Computed values

crystal, space group, method, remark, result, measured
CuMnO2, C2/m, DFT (r2SCAN), -, cohesive energy per atom 4.71 eV/atom, -
pyrite-type manganese disulfide, -, PBE0, -, unit-cell parameter a 6.106 Å, a = 6.095 Å (pyrite)
cubic CaZrO3, Pm-3m, DFT (r2SCAN), -, formation energy -3.4 eV/atom, "CaZrO3 (perovskite, Pnma): formation enthalpy -3.6625 eV/atom (298.15 K)"
ordered chalcopyrite zinc tin phosphide, -, rVV10, -, aggregate shear modulus 37.7 GPa; isotropic Young's modulus 94.7 GPa; isotropic Poisson ratio ν 0.255; stiffness matrix element C11 97.5 GPa; stiffness matrix element C12 48.0 GPa; stiffness matrix element C13 47.5 GPa, -
1T-ZrSe2, P-3m1, OFR2, -, unit-cell parameter a 3.764 Å; c-axis length 6.234 Å, "a = 3.771, c = 6.128 Å (1T trigonal, powder X-ray diffraction refinement)"
Ni3P, I-4, DFT (LDA), -, Ni spin moment 0.00 μ_B, -
ZnMoO4, P-1, revPBE+D3, D3 may have made this false, computed electronic band gap 3.6 eV, "optical gap 3.96 eV (roughly, as the cut-off of a 2 mm thickness, at an unstated temperature, by optical transmission, on a single crystal)"
Ba3Ho2P4S16, "Pbcn, orthorhombic", PBE0, -, volume 25 A^3/atom, "volume 24.58 Å³/atom (293 K, diffraction)"